DFT results

DFT-LDA predicts that ZrTi₃O₈ [Cmmm] has a formation energy per atom of -3.46 eV per atom. vdW-DF-C09 predicts that NaLiNb₂O₆ [R3] ((11-20) in-plane biaxial strain of -2%) has a calculated minimum direct energy gap of 2.982 eV. PET-OMat-S (machine-learned potential) predicts that Pb₆SSe₂Te₃ [P3m1] (remark: doubtful: it relaxed to a cell whose proportions differ from the given one's by over 8%) has a formation energy per atom of -0.33 eV per atom. DFT (PBEsol) predicts that TiPdGe [P-62m] (-3% uniaxial strain along [11-20], other dimensions held) has a mean density of states in a window of roughly ±0.2 eV centred on EF of 0.491 states/eV per atom, an E_strain of 12.37 meV atom⁻¹ and a uniaxial stress (tension positive) of -8.676 GPa. DFT-LDA predicts that Ge2BiGaTe5 [P3m1] has an average volume per atom of 27.6 Å³/atom. PET-MAD-S 1.6 (machine-learned potential) gives InGaAl2AsP2Sb [Pm] (+1.5% shear strain between [001] and [010]) an E_strain of 0.409 meV atom⁻¹ and a τ of 0.376 GPa. r2SCAN meta-GGA gives ReMoO6 [P4/mmm] a formation energy per atom of -1.89 eV per atom. DFT (PBEsol) gives SnSi₃O₈ [C2/m] ((010) in-plane biaxial strain of +2%) a cell parameter a of 8.748 Å, a b-axis lattice constant of 5.620 Å, a unit-cell parameter c of 4.446 Å, a crystallographic density Dx of 5.031 g cm⁻³, an avg. NN distance rNN of 1.805 Å and a min. O–1NN distance of 1.764 Å. SevenNet-l3i5 (machine-learned potential) gives CuAlTe₂ [R-3m] a B0 of 59 GPa. DFT (PBE) gives AlTaO₄ [Cmc2₁] (uniaxial strain ∥ [001]: +1.5%) an average volume per atom of 12.3 Å³/atom. When unstrained AlTaO4 (C2/m) is measured, the volume is 11.73 Å³/atom (diffraction). DFT (PBEsol) gives matlockite PbFCl ((100) in-plane biaxial strain of -3%, no out-of-plane cell relaxation) an E_strain of 15.46 meV atom⁻¹ and a half-trace of the in-plane stress tensor (compression negative) of -4.512 GPa. r2SCAN meta-GGA gives fluorite CdF₂ [Fm-3m] an average volume per atom of 13.0 Å³/atom. In the lab, CdF2 (Fm-3m) shows a volume of 13.03 Å³/atom (diffraction). DFT (PBEsol) gives CsCrCl3 [P63/mmc] a mean density of states in a window of roughly ±0.2 eV centred on EF of 0.543 states/eV per atom, a degree of spin polarisation around EF of 99.69 % and a maximum local spin moment of 3.382 μB. When CsCrCl3 (phase not stated) is measured, the ordered moment is 3.2 μB (for Cr, neutron diffraction). PBEsol+D3(BJ) gives γ-P₃N₅ [Imm2] ((001) in-plane biaxial strain of -2.4%) an E_strain of 19.53 meV atom⁻¹ and a half-trace of the in-plane stress tensor (compression negative) of -15.07 GPa. PBE+D3(BJ) predicts that Tl₄Ga₄S₃Se₅ [P3m1] has a cell parameter a of 3.878 Å, a unit-cell parameter c of 32.31 Å, a crystallographic density Dx of 6.265 g cm⁻³, an avg. NN distance rNN of 2.557 Å, a min. Se–1NN distance of 2.513 Å and a first-shell Se bond distance (max.) of 2.681 Å. DFT (PBEsol) gives Al₂Zn [I4/mcm] (at a pressure of 9 GPa) an average volume per atom of 14.6 Å³/atom. SevenNet-0 (machine-learned potential) predicts that Fe2Co3PtNi6 [Pm] has a B0 of 206 GPa. DFT (PBE) predicts that Sn₃Ge₃N₈ [Imm2] (remark: doubtful: the gap is so narrow that the bands may be inverted) has a hole effective mass mh* harmonically averaged over directions of 0.772 m0. DFT-LDA gives IrRu [P4/mmm] a mean density of states in a window of roughly ±0.4 eV centred on EF of 0.903 states/eV per atom. CHGNet 0.3.0 (machine-learned potential) gives La₂FeAlO₆ [R-3] ((0001) in-plane biaxial strain of +0.75%) (remark: not the ground state) an E_strain of 1.106 meV atom⁻¹ and a half-trace of the in-plane stress tensor (compression negative) of 1.944 GPa. PBE+D3(BJ) gives γ-InSe (remark: without LO-TO splitting) an ω_max(Γ) of 223 cm^-1. As measured, InSe (R3m) has a highest zone-centre phonon of 227 cm⁻¹ (gamma (layered), Raman). PBE+U gives V2Cu5O6 [P1] a calculated lowest unoccupied minus highest occupied band energy on the Brillouin-zone sampling grid (can exceed the band gap, 0 if smaller than 0.1 eV) of 0.11 eV. DFT (PBEsol) predicts that Pt₃PdSi₄ [Pm] (sheared by +3.6% between the [001] and [100] axes) has an avg. NN distance rNN of 2.420 Å, a min. Si–1NN distance of 2.385 Å and a first-shell Si bond distance (max.) of 2.854 Å. r2SCAN meta-GGA gives Ti4AlInN2 [P-6m2] an average volume per atom of 13.7 Å³/atom.